At the DFT (PBEsol) level, half-Heusler ScPdSb (space group F-43m) shows a frequency of the lowest Γ-point optical mode (negative values denote imaginary frequencies) of 173.5 1/cm.

At the r2SCAN meta-GGA level, ordered Sr0.5Ca0.5O2 (space group C2, monoclinic) shows a shortest Sr–X distance (X in the first shell) of 2.510 Å and a largest Sr–ligand distance in the first coordination shell of 2.554 Å.

At the HISS+SOC level, Nb2Al3 (space group P4/m, tetragonal) shows a mean density of states in a window of roughly ±0.2 eV centred on E_F of 0.347 states/eV per atom.

According to AK13, In5Ga2P7 (space group I-4m2, tetragonal) has a harmonic mean of the directional hole effective masses of 0.284 mₑ.

According to LDA (VWN), TaW3Mo2 (space group Cmm2, orthorhombic) has a calculated energy band gap of 0.00 eV.

According to r²SCANh, ordered GaSe0.5S0.5 (space group P3m1, trigonal) (+0.5% axial strain in the [1-100] direction) has a calculated minimum direct band gap of 2.295 eV.

At the r2SCAN meta-GGA level, ordered Cd0.4Zn0.6S0.8Se0.2 (space group I-4m2, tetragonal) shows a formation energy from the elements of -0.89 eV/atom.

According to r2SCAN meta-GGA, NiAl4 (space group R-3m, rhombohedral) has a mean density of states in a window of roughly ±0.2 eV centred on E_F of 0.389 states/eV per atom, a ħω_p (directional average) of 7.906 eV, an intraband plasma energy for polarisation parallel to the basal plane of 7.568 eV, a Drude plasma frequency for light polarized along c of 8.542 eV, a ρ × λ (directional average) of 8.292 10⁻¹⁶ Ω m² and a basal-plane ρλ of 9.088 10⁻¹⁶ Ω m².

According to r2SCAN meta-GGA, K3Sc3Se2STe3 (space group Cm, monoclinic) (-0.8% axial strain in the [100] direction) has a lattice parameter along the a axis of 7.063 Å, a b-axis length of 12.36 Å, a cell length c of 8.196 Å, a mass density of 4.003 g cm⁻³, a mean NN distance of 2.883 Å and a shortest Sc–X distance (X in the first shell) of 2.645 Å.

At the DD-RSH-CAM level, MgTl2SnS4 (space group I-42m) shows a calculated energy band gap of 1.71 eV.

According to HISS+SOC, CdGa4P4Se (space group R3m) (+1.8% shear strain between [1-100] and [11-20]) has a calculated minimum direct band gap of 2.417 eV.

At the r2SCAN meta-GGA level, scandium monoselenide (ScSe) (space group P6_3/mmc, hexagonal) shows a formation energy from the elements of -1.85 eV/atom.

According to PBEsol+SOC, KBaTi2O6 (space group Fm-3m, cubic) has a mean density of states in a window of roughly ±0.2 eV centred on E_F of 0.547 states/eV per atom and a maximum spin magnetic moment on a single atom of 0.019 μ_B.

According to DFT (PBEsol), Ga6AsP3Sb2 (space group P1, triclinic) has a formation energy from the elements of -0.26 eV/atom.

According to SCAN, ordered AgAlSe1.5S0.5 (space group C2, monoclinic) has an electron effective mass m* of 0.18 mₑ.

According to HSE06 hybrid DFT, Ir5Tl (space group Cmmm, orthorhombic) has a frequency of the lowest Γ-point optical mode (negative values denote imaginary frequencies) of 75.04 1/cm.

At the B1WC level, dimagnesium silicate (Mg2SiO4) (space group I-42d, tetragonal) shows a calculated minimum direct band gap of 6.074 eV. Experimentally, Mg2SiO4 (forsterite, Pnma) has a band gap of 8.8 eV (298 K, approximate value).

According to HSE06 hybrid DFT, Pb3TeO4I2 (space group Amm2, orthorhombic) has a calculated energy band gap of 2.63 eV.

At the AFQMC level, zinc-blende BP (space group F-43m) shows a volume per atom of 11.6 Å^3/atom. In experiments on it, the volume is 11.68 Å³/atom (diffraction).

According to mBEEF, ordered Sc0.75Al0.25N (space group I4/mmm, tetragonal) has a calculated energy band gap of 0.93 eV.

At the PET-OMAD-S (machine-learned potential) level, Mg2Si (space group Fm-3m) shows a volume per atom of 21.1 Å^3/atom. Measurements on it find a volume of 21.22 Å³/atom (diffraction).

At the DFT-LDA level, Ca3Ag2Al (space group P4/mmm) shows a formation energy from the elements of -0.30 eV/atom.

At the HSE06+D3 level, C3S2 (space group Cmce) (at 2 GPa) shows a largest S–ligand distance in the first coordination shell of 1.540 Å and a ΔV/V_0 of -19.65 %.

According to HSE06 hybrid DFT, Sr2CdI6 (space group C2/m, monoclinic) (lattice parameters set to Sr2MgI6 values) has a calculated minimum direct band gap of 3.323 eV.